{"formula": "tetragonal MgMn₅O₈", "sg": "I4̄m2, #119", "xc": "HSE", "cell volume per atom [Å³ per atom]": 11}
{"formula": "triclinic Ta₇Nb₈PbC₁₆", "sg": "P1̄, #2", "xc": "r²SCAN", "cell volume per atom [Å³ per atom]": 11}
{"formula": "orthorhombic BaY₂NiO₅", "sg": "Immm, #71", "expt.": "volume 13.63 Å³/atom (diffraction)", "xc": "r2SCAN+U", "cell volume per atom [Å³ per atom]": 14}
{"formula": "tetragonal La₄ThN₅", "sg": "I4/m, #87", "case": "no spin", "xc": "r²SCAN", "cell volume per atom [Å³ per atom]": 18}
{"formula": "trigonal Zn₃TeSe₂", "sg": "P3m1, #156", "xc": "r2SCAN+rVV10", "cell volume per atom [Å³ per atom]": 24}
{"formula": "rhombohedral Tb₃ThC₂", "sg": "R3̄m, #166", "xc": "vdW-DF3-opt2", "cell volume per atom [Å³ per atom]": 23}
{"formula": "monoclinic Ba₅In₂O₂", "sg": "C2/m, #12", "xc": "r2SCAN+rVV10", "cell volume per atom [Å³ per atom]": 34}
{"formula": "orthorhombic PuMoC₂", "sg": "Pnma, #62", "xc": "r²SCAN", "cell volume per atom [Å³ per atom]": 13}
{"formula": "cubic zirconium carbide", "case": "no spin", "expt.": "ZrC (Fm-3m): volume 12.98 Å³/atom (298 K, diffraction)", "xc": "r²SCAN", "cell volume per atom [Å³ per atom]": 13}
{"formula": "orthorhombic TiP₂S₆", "sg": "Fdd2, #43", "expt.": "volume 24.13 Å³/atom (diffraction)", "xc": "r²SCAN", "cell volume per atom [Å³ per atom]": 26}
{"formula": "orthorhombic Ti₂SnO₆", "sg": "Pnnm, #58", "xc": "r²SCAN", "cell volume per atom [Å³ per atom]": 11}
{"formula": "tetragonal ZrPd₂", "sg": "I4/mmm, #139", "xc": "r²SCAN", "cell volume per atom [Å³ per atom]": 17}